Simulation summary

Formula & Symmetry & System & Method & Remark & Result & observed \\
\hline
LaIrGaSi & No. 63 & - & HSE06 & without LO-TO splitting & ω_max(Γ) 329 cm-1 & - \\
Fe₅Al₃ & No. 65 & +1.5% [001] uniaxial strain, lateral dimensions fixed & r2SCAN & doubtful: it relaxed to a cell whose proportions differ from the given one's by over 8% & 589 nm reflectivity 50.29 %; refractive index at a wavelength of 589 nm 2.963; imaginary part of the refractive index at 589 nm 2.852; refractive index at a wavelength of 193 nm 1.847; imaginary part of the refractive index at 193 nm 2.019 & - \\
HfNiC₂ & No. 129 & - & WC & - & E_form -0.4 eV/atom & - \\
Fe5Sn & P-3m1 & - & PBEsol+DMFT & - & largest lasting magnetic moment of any d shell in the paramagnetic regime 2.279 μ_B; maximum instantaneous local moment of a d shell 2.577 μ_B & - \\
Y₃FeIn₅ & No. 189 & - & PBEsol & not the ground state & ρ_calc 7.206 g/cc; mean nearest-neighbour distance 2.862 Å; length of lattice vector a 7.429 Å; lattice parameter c 4.323 Å; ⟨d⟩ from the Fe site to its 9 NNs 2.838 Å & - \\
Mg₇P₃ & No. 186 & - & PET-OMat-S (machine-learned potential) & without LO-TO splitting & ω_max(Γ) 326 cm-1 & - \\
NbCrF₆ & No. 123 & - & PBEsol & doubtful & V/N 16 Å^3/atom & NbCrF6 (I4/mmm): volume 16.22 Å³/atom (293 K, diffraction) \\
MgNi2 & Fd-3m & - & SCAN+rVV10 & - & V/N 12 Å^3/atom & MgNi2 (P63/mmc): volume 13.29 Å³/atom (diffraction) \\
PbB₂O₃F₂ & No. 157 & - & rev-vdW-DF2 & - & electron effective mass 0.98 m_0 & - \\
FeCoPdNi & No. 10 & +0.5% (001) biaxial strain & WC & - & total magnetic moment per atom 1.4 μB/atom & unstrained Fe0.25Co0.25Ni0.25Pd0.25 (alloy, Fm-3m): saturation moment per atom 1.478 μB (magnetization isotherm at 50 K) \\
MnCr₂B₄ & No. 71 & - & r2SCAN & - & total magnetic moment per atom 0.5 μB/atom & - \\
TiCo₃Pd₅ & No. 44 & - & SevenNet-l3i5 (machine-learned potential) & - & E_form -0.2 eV/atom & - \\
CaYAg₂Sn₂ & No. 164 & - & PET-MAD-S 1.6 (machine-learned potential) & - & C44 29.14 GPa; Poisson's ratio νH in the Hill approximation 0.236; isotropic aggregate VP 3.841 km s⁻¹; transverse acoustic velocity vT in polycrystalline form 2.257 km s⁻¹; ΘD (elastic) 257.1 K & - \\
ZrPtS₄ & No. 10 & - & GLLB-SC & - & hole effective mass mh* harmonically averaged over directions 0.615 m_0 & - \\
Sr₃Al₂In₄ & No. 12 & - & r2SCAN & - & D(E) averaged from about 0.2 eV below to about 0.2 eV above EF 0.354 states/eV per atom; G_VRH 27.11 GPa; VRH Young's modulus 66.14 GPa; Poisson's ratio νH in the Hill approximation 0.220; isotropic aggregate VP 3.920 km s⁻¹; transverse acoustic velocity vT in polycrystalline form 2.349 km s⁻¹ & - \\
CdZn6S7 & R3m & - & PET-OMat-S+D3(BJ) (machine-learned potential) & - & E_form -0.8 eV/atom & - \\